Computed values

When rhombohedral Mg5Ni3O8 (space group #166) (↑↑↓) is calculated with WC, the largest spin moment on one atom is 1.566 μB and the energy relative to the parallel start is 14.93 meV per Ni atom.
When orthorhombic LaMnCuP2 (space group #22) is calculated with DFT (PBEsol), the density is 6.544 g/cm³, the mean distance to the nearest neighbour is 2.422 Å, the lattice constant a is 5.439 Å, the lattice constant b is 11.12 Å, the lattice constant c is 16.08 Å and the mean distance from the Cu site to its 4 nearest neighbours is 2.312 Å.
We ran DFT (PBEsol) on monoclinic SrW2S6 (space group #12) and found that its formation energy is -0.8 eV/atom.
When triclinic C50H48N6S2 (space group #2) is calculated with HSE06+D3(BJ) (remark: doubtful), the hole mass (harmonic mean over directions) is 2.345 m_e.
We ran r2SCAN meta-GGA on hexagonal RbInAsH (space group #186) and found that its hole mass (harmonic mean over directions) is 0.186 m_e, its shear modulus (Hill average) is 19.41 GPa, its Young's modulus (Hill average) is 47.91 GPa, its elastic constant C11 is 67.02 GPa and its elastic constant C12 is 25.82 GPa.
When ZnRhSi2 (space group Pmmn) is calculated with HSE06 hybrid DFT, the volume is 14 Å³/atom.
When Mo3Ge (space group Pm-3m) is calculated with HSE06 hybrid DFT, the calculated band gap is 0.0 eV. Measurements on Mo3Ge (Pm-3n) find a band gap of 0 eV (a metal, no gap).
When cubic BaSrAgSb (space group #216) is calculated with r²SCAN+rVV10, the hole mass (harmonic mean over directions) is 0.186 m_e and the median energy of the optical transitions is 1.092 eV.
We ran OFR2 on Mn2CoSi3 (space group Cmmm) and found that its density of states within about 0.4 eV of the Fermi level is 0.458 states/eV per atom and its largest spin moment on one atom is 1.952 μB.
When tetragonal TiWN (space group #129) is calculated with DFT (PBEsol), the density of states within about 0.2 eV of the Fermi level is 0.649 states/eV per atom, the shear modulus (Hill average) is 125.3 GPa, the Young's modulus (Hill average) is 326.4 GPa, the elastic constant C11 is 427.8 GPa, the elastic constant C12 is 128.3 GPa and the elastic constant C13 is 228.1 GPa.
We ran PET-OMat-S (machine-learned potential) on hexagonal HfZr3Pb2As2 (space group #187) and found that its bulk modulus is 92 GPa.
When tetragonal La3Si2 (space group #127) is calculated with DFT (PBEsol), the lowest optical phonon at the zone centre (negative if imaginary) is 23.08 cm⁻¹.
When tetragonal LaPd2Al2 (space group #129) (+1.5% equibiaxial strain in (001), other strain components zero) is calculated with DFT (PBEsol), the density of states within about 0.2 eV of the Fermi level is 0.710 states/eV per atom.
When tetragonal sodium aluminum fluoride (space group #139) (at p = 5 GPa) is calculated with HSE06 hybrid DFT, the mean electron effective mass is 0.62 m_e.
When PbMn2F6 (space group P-31m) (spins ferromagnetic) is calculated with HSE06 hybrid DFT, the calculated band gap is 4.5 eV.
When trigonal Ge3Si2C (space group #156) (-3% [0001] uniaxial strain) is calculated with GFN1-xTB (tight binding), the calculated band gap is 0.0 eV.
We ran HSE06 hybrid DFT on CaMg2S3 (space group C2/m) and found that its transverse speed of sound in a polycrystal is 4.215 km/s and its elastic Debye temperature is 517.7 K.
When rhombohedral Fe2CoPd3Ni2 (space group #160) is calculated with r2SCAN meta-GGA, the volume is 13 Å³/atom.
We ran DFT (PBEsol) on trigonal HgMg3S3Te (space group #156) and found that its lattice constant a is 4.187 Å, its lattice constant c is 13.53 Å, its density is 4.019 g/cm³ and its mean distance to the nearest neighbour is 2.506 Å.
When rhombohedral InAl4PSb4 (space group #160) (fixed GaAl4PSb4 cell) is calculated with DFT-LDA, the calculated band gap is 0.0 eV.
When rhombohedral cesium hexafluoroosmate(V) (space group #166) is calculated with r2SCAN meta-GGA, the bulk modulus is 18 GPa.
We ran r²SCAN+rVV10 on cubic Cu7Ag (space group #225) and found that its formation energy is 0.1 eV/atom.
When orthorhombic HfCoSi (space group #62) ([001]–[100] shear strain: +3.6%) is calculated with r2SCAN meta-GGA, the density of states within about 0.4 eV of the Fermi level is 0.641 states/eV per atom, the energy relative to the unstrained cell is 7.319 meV/atom and the shear stress is 4.509 GPa.
We ran PET-MAD-S 1.6 (machine-learned potential) on orthorhombic Au3PSe4 (space group #31) and found that its volume is 24 Å³/atom.